Calculated properties

HSEsol gives triclinic Tl₂Hg₄GaCl₉ [P1̄] a ΔE_f of -0.90 eV/atom. r²SCAN+D4 predicts that orthorhombic CuGaAlF₇ [Imma] has a calculated bandgap energy of 1.52 eV. r²SCAN+rVV10 predicts that tetragonal ordered Mg₀.₇₅Hg₀.₂₅Te [P4̄m2] has a shear modulus μ of 13 GPa and an elastic modulus of 35 GPa. r2SCAN gives MgTa2O4 [Pnnm] a ΔE_f of -2.72 eV/atom. HSE06 gives YbOs3PtSb12 [R-3] a calculated bandgap energy of 0.33 eV. r2SCAN gives beta-BaCu₂S₂ a mean atomic volume of 19.1 Å³ per atom. Experimentally, BaCu2S2 (Pnma) has a volume of 19.51 Å³/atom (diffraction). r²SCANh gives tetragonal SrMg₃SiN₄ [P4₂/m] a calculated bandgap energy of 3.62 eV. Experimentally, SrMg3SiN4 (I41/a) has a band gap of 3.9 eV. r2SCAN gives monoclinic TiO₂ [C2/m] a crystallographic density D_x of 3.53 g/cm3, an energy relative to competing phases of 31 meV atom⁻¹ and a cohesion energy of 6.75 eV/atom. In experiments on TiO2 (phase not stated), the cohesive energy is 6.45 eV per atom (heats of formation). In experiments on TiO2 (α), the density is 4.14 g/cm³. HSE06 with spin-orbit coupling where it matters, at 300 K gives orthorhombic YIn₂N₃ [Cmc2₁] a m*_DOS,h (HSE06) of 6.41 m0. r²SCAN+rVV10 gives trigonal ordered RbNaSnSbBr₀.₅Cl₀.₅ (101̄3) [P3̄m1] (remark: may be polar) a surface formation energy of 0.41 J/m2. HSE06 predicts that tetragonal Bi₆O₆TeCl₄ [I4/mmm] has a magnetization M of 0.00 μB per atom. HSE06+D3 gives CsI2Cl [P63/mmc] a ΔE_f of -1.07 eV/atom. r2SCAN gives hexagonal RbSnBi [P6₃mc] a mean atomic volume of 41.2 Å³ per atom. r2SCAN gives tetragonal ZnGa₄N₅ [I4̄] a root-mean-square band velocity at E_F of 3.21 10⁵ m/s, a plasma frequency along the a axis of 2.98 eV, an ω_p (E ∥ b) of 2.98 eV and a Drude plasma frequency for E ∥ c of 3.04 eV. r2SCAN gives scheelite SrWO₄ a crystallographic density D_x of 6.33 g/cm3, an energy relative to competing phases of -122 meV atom⁻¹ and a cohesion energy of 6.41 eV/atom. In the lab, SrWO4 (I41/a) shows a density of 6.354 g/cm³ (scheelite). a fit to the RPA's screening (on r²SCAN's bands) predicts that rhombohedral GaAlO₃ [R3̄] has an inverse screening radius of 1.51 Å⁻¹. r2SCAN gives rhombohedral Mg₃B₅C [R32] a ΔE_f of -0.20 eV/atom. r2SCAN predicts that tetragonal Ta₂N (211) [P4₂/mnm] has a workfunction of 3.72 eV. HSE06 gives CaAl2C2 [P-3m1] a calculated min. direct gap of 2.76 eV. r²SCAN+rVV10 gives the (010) surface of KTlGa2Te3 [P2/m] a surface formation energy of 0.38 J/m2. r2SCAN gives tetragonal AgO [P4₂/m] a mean atomic volume of 13.5 Å³ per atom. Measurements on AgO (C2/c) find a volume of 13.33 Å³/atom (diffraction). r2SCAN gives tetragonal BiSc₂O₂ [I4/mmm] a shear modulus μ of 36 GPa and an elastic modulus of 94 GPa. r2SCAN gives orthorhombic MgCoCrS₄ [Imma] a calculated bandgap energy of 1.08 eV. r2SCAN predicts that tetragonal Ba₄Pb₂Ti₄SnNb₄O₂₄ [P4̄2m] has a mean atomic volume of 13.2 Å³ per atom.